{"compound": "Cs2CuF4", "space_group": "I4/mmm", "method": "DFT (PBEsol)", "E_f [eV/atom]": -2.26}
{"compound": "BaSiTe3", "space_group": "C2/m", "method": "DFT (r2SCAN)", "electron effective mass [m₀]": 0.69}
{"compound": "NiAlCl6", "space_group": "C2/m", "system": "(100) in-plane biaxial strain of +4.5%", "method": "r2SCAN+rVV10", "magnetic moment per atom [μ_B/atom]": 0.12}
{"compound": "C9H3Cl2NO2S", "space_group": "C2/c", "method": "r2SCAN+D4", "calculated smallest direct gap [eV]": 2.876}
{"compound": "Au4In3Sn3Sb2", "space_group": "R3m", "method": "DFT (r2SCAN)", "unit-cell parameter a [Å]": 4.653, "unit-cell edge length c [Å]": 48.17, "ρ [g/cm3]": 9.555, "mean distance to the closest neighbouring atom [Å]": 2.866, "shortest In nearest-neighbour distance [Å]": 2.821, "maximum distance from In to its first-shell neighbors [Å]": 3.435}
{"compound": "Cs4Rb2SbP", "space_group": "P-6m2", "method": "DFT (r2SCAN)", "bulk modulus B [GPa]": 11}
{"compound": "D022 TiAl3", "experimental value": "bulk modulus 105.6 GPa (tI8, polycrystal, average of single-crystal constants)", "method": "CHGNet 0.3.0 (machine-learned potential)", "bulk modulus B [GPa]": 85}
{"compound": "Ba3LaCu4", "space_group": "P4/mmm", "method": "PET-OMat-S (machine-learned potential)", "bulk modulus B [GPa]": 29}
{"compound": "KAuCdS2", "space_group": "P2/c", "system": "in the KAuCdSe2 lattice", "method": "N12-SX", "calculated electronic band gap [eV]": 2.90}
{"compound": "C16H30Si2", "space_group": "P-1", "system": "pressurized to 2 GPa", "method": "HSE06+D3(BJ)", "calculated smallest direct gap [eV]": 4.843, "reciprocal of the direction-averaged inverse hole effective mass [m₀]": 2.552}
{"compound": "SrPtCl6", "space_group": "R-3m", "system": "in the SrPtBr6 lattice", "method": "optB88-vdW", "remark": "doubtful", "electron effective mass [m₀]": 0.62}
{"compound": "In4NAs3", "space_group": "Pmm2", "system": "+0.75% biaxial strain in the (001) plane", "method": "DFT (r2SCAN)", "electronic DOS in a window of about ±0.2 eV centered on the Fermi energy [states/eV per atom]": 0.028, "total energy per atom referenced to zero strain [meV per atom]": 0.642, "average in-plane stress (σ_xx + σ_yy)/2 (tensile > 0) [GPa]": 0.620}
{"compound": "Hf6HgBi2", "space_group": "P-62m", "method": "rev-vdW-DF2", "electronic DOS in a window of about ±0.2 eV centered on the Fermi energy [states/eV per atom]": 0.528}
{"compound": "ZrSnSSe3", "system": "atomically thin sheet, uniaxial strain ε_yy = -1%, y in-plane and ⊥ shortest lattice vector", "method": "DFT (PBEsol)", "E_vac − E_F [eV]": 5.85}
{"compound": "Si4AsN3O2", "space_group": "P1", "system": "P1 ordering, 42% unlike pairs", "method": "DFT (r2SCAN)", "total energy with respect to the P1 configuration with 54% unlike-atom pairs [meV per atom]": -26.20}
{"compound": "FeCo2Sn", "space_group": "P4/mmm", "system": "(001) in-plane biaxial strain of -0.8%", "experimental value": "FeCo2Sn (Fm-3m): saturation moment per atom 1.295 μB (film, 5 K, magnetometry)", "method": "DFT (LDA)", "magnetic moment per atom [μ_B/atom]": 1.25}
{"compound": "TiMn4Al", "space_group": "F-43m", "system": "(111) in-plane biaxial strain of -3%", "method": "CHGNet 0.3.0 (machine-learned potential)", "total energy per atom referenced to zero strain [meV per atom]": 19.20, "average in-plane stress (σ_xx + σ_yy)/2 (tensile > 0) [GPa]": -8.346}
{"compound": "15R-ZnS", "experimental value": "ZnS (sphalerite, F-43m): band gap 3.6 eV (at Γ)", "method": "hybrid DFT (HSE06)", "calculated electronic band gap [eV]": 3.41}
{"compound": "Cd3BeS2Te2", "space_group": "Pm", "method": "hybrid DFT (HSE06)", "calculated electronic band gap [eV]": 1.28}
{"compound": "Al2Se3", "space_group": "Imm2", "experimental value": "Al2Se3 (defect wurtzite, P63mc): density 3.91 g/cm³", "method": "hybrid DFT (HSE06)", "ρ [g/cm3]": 3.803, "mean distance to the closest neighbouring atom [Å]": 2.361, "unit-cell parameter a [Å]": 3.846, "unit-cell parameter b [Å]": 11.66, "unit-cell edge length c [Å]": 5.665, "mean first-shell distance at the Se site [Å]": 2.404}
{"compound": "YAgCuIn", "space_group": "F-43m", "method": "WC", "electronic DOS in a window of about ±0.2 eV centered on the Fermi energy [states/eV per atom]": 0.345, "⟨v_F⟩ [10⁵ m/s]": 7.012, "VRH shear modulus G [GPa]": 37.75, "Young's modulus E in the Hill approximation [GPa]": 100.4, "elastic stiffness coefficient c11 [GPa]": 127.6, "elastic stiffness coefficient c12 [GPa]": 83.70}
{"compound": "BaMgZn2", "space_group": "R3m", "system": "ε = +2% along [0001], all other strain components zero", "method": "hybrid DFT (HSE06)", "calculated electronic band gap [eV]": 0.00}
{"compound": "Pb2GeHgTe4", "space_group": "Cmmm", "method": "DFT (r2SCAN)", "unit-cell parameter a [Å]": 8.842, "unit-cell parameter b [Å]": 12.78, "unit-cell edge length c [Å]": 4.456, "ρ [g/cm3]": 7.901, "mean distance to the closest neighbouring atom [Å]": 3.098}
{"compound": "KLaO2", "space_group": "P63/mmc", "method": "SevenNet-l3i5 (machine-learned potential)", "bulk modulus B [GPa]": 67}
{"compound": "TaPd", "space_group": "P4/mmm", "method": "hybrid DFT (HSE06)", "remark": "without LO-TO splitting", "highest Γ-point phonon frequency [cm⁻¹]": 178}
{"compound": "InAl4BAs6", "space_group": "P3m1", "method": "PET-MAD-S 1.6 (machine-learned potential)", "cell volume per atom [Å3/atom]": 22.3}
{"compound": "InGaP2", "space_group": "Pmm2", "method": "OFR2", "E_f [eV/atom]": 0.13}
{"compound": "La8Pt2Se2TeS3", "space_group": "C2/m", "system": "(100) in-plane biaxial strain of -2.25%", "method": "HISS", "cell volume per atom [Å3/atom]": 27.0}
{"compound": "YbCo2Ga2", "space_group": "I4/mmm", "system": "(001) in-plane biaxial strain of -3%", "method": "MN12-SX", "remark": "4f levels left out", "calculated electronic band gap [eV]": 0.00}
{"compound": "AuIn3Sb2Te2", "space_group": "P-4m2", "method": "DFT (LDA)", "remark": "doubtful: it includes the strain energy of another functional's geometry", "E_f [eV/atom]": -0.10}
{"compound": "Ag2TiN2", "space_group": "P-3m1", "method": "DFT (r2SCAN)", "E_f [eV/atom]": -0.34}
{"compound": "Zn6Te5O", "space_group": "I222", "method": "MACE-MPA-0 (machine-learned potential)", "bulk modulus B [GPa]": 54}